First-principles data

formula	space group	case	theory	remark	result	experimental value
Ga1 Mo4 Se8	F$\bar{4}$3m	-	PBEsol	doubtful	DOS near E$_F$ (about ±0.4 eV) 0.378 states/eV per atom; electron spin polarization in an energy window around E$_F$ -20.09 %	-
S3 Sn2 Te1	P3m1	neutral missing tin atom (next to 3 S and 3 Te), calculated in a cell of 24 atoms	r²SCAN+rVV10	-	DOS near E$_F$ (about ±0.4 eV) 0.139 states/eV per atom	-
Ba1 Pt1 Sb1	P$\bar{6}$m2	neutral antimony self-interstitial, calculated in a cell of 24 atoms	WC	-	DOS near E$_F$ (about ±0.4 eV) 0.427 states/eV per atom	-
Fe2 Ta1	P6$_3$/mmc	-	r2SCAN	-	DOS near E$_F$ (about ±0.4 eV) 0.856 states/eV per atom; electron spin polarization in an energy window around E$_F$ 24.71 %; maximum site-projected spin moment 2.489 μ_B	-
Nb4NiSi	P4/mcc	-	PW91	-	DOS near E$_F$ (about ±0.4 eV) 0.867 states/eV per atom	-
C38-type MnAlGe	-	neutral missing manganese atom, calculated in a cell of 24 atoms	revTPSS	-	DOS near E$_F$ (about ±0.4 eV) 0.407 states/eV per atom; electron spin polarization in an energy window around E$_F$ -14.37 %; total magnetization of the cell 13.14 μ_B; maximum site-projected spin moment 2.263 μ_B	-
NiSbTe4	P2/m	-	PBE	-	DOS near E$_F$ (about ±0.4 eV) 0.580 states/eV per atom	-
HgPb3S4	Pm-3m	-	PBEsol	-	DOS near E$_F$ (about ±0.4 eV) 0.178 states/eV per atom; isotropic shear modulus μ (Hill approximation) 26.94 GPa; E$_{VRH}$ 70.65 GPa; frequency of the highest optical mode at Γ in the computed cell 151.2 cm^-1	-
Si2 Ti1 Zr1	Pmc2$_1$	neutral missing titanium atom, calculated in a cell of 32 atoms	PBEsol	-	DOS near E$_F$ (about ±0.4 eV) 0.441 states/eV per atom	-
C4 Ti3 W1	R$\bar{3}$m	-	PBEsol	-	DOS near E$_F$ (about ±0.4 eV) 0.286 states/eV per atom	-
HfNbCN	R3m	Zr substituting for Hf, 14.3% Zr	r²SCAN+D3(BJ)-ATM	-	DOS near E$_F$ (about ±0.4 eV) 0.307 states/eV per atom	-
Al1 Ga2 P1 Sb2	P3m1	neutral missing antimony atom (next to 3 Al and 1 Ga), calculated in a cell of 24 atoms	r2SCAN	-	DOS near E$_F$ (about ±0.4 eV) 0.116 states/eV per atom	-
Ge5 S7 Se3	P3m1	antimony substituting for selenium (site 2 of 3), substitution level 1/12	LDA	-	DOS near E$_F$ (about ±0.4 eV) 0.163 states/eV per atom	-
Ge1 Mo1 Si1	I4mm	neutral germanium on the molybdenum site, calculated in a cell of 27 atoms	LDA	-	DOS near E$_F$ (about ±0.4 eV) 0.272 states/eV per atom	-
rock salt ZrN	-	-	PBEsol	-	DOS near E$_F$ (about ±0.4 eV) 0.326 states/eV per atom; isotropic shear modulus μ (Hill approximation) 159.3 GPa; E$_{VRH}$ 399.5 GPa; elastic stiffness constant C$_{11}$ 580.0 GPa; elastic stiffness constant C$_{12}$ 115.8 GPa; elastic stiffness constant C$_{44}$ 123.3 GPa	shear modulus = 160 GPa, Young's modulus = 510 GPa (fcc), C11 = 471 GPa (295 K, neutron scattering), C12 = 88 GPa (rock salt), C44 = 138 GPa (rock salt)
Li2 Sc1 Ta1	Pmm2	zinc substituting for lithium (next to 6 Li, 4 Sc and 2 Ta), 25% Zn doping	r2SCAN	-	DOS near E$_F$ (about ±0.4 eV) 0.634 states/eV per atom	-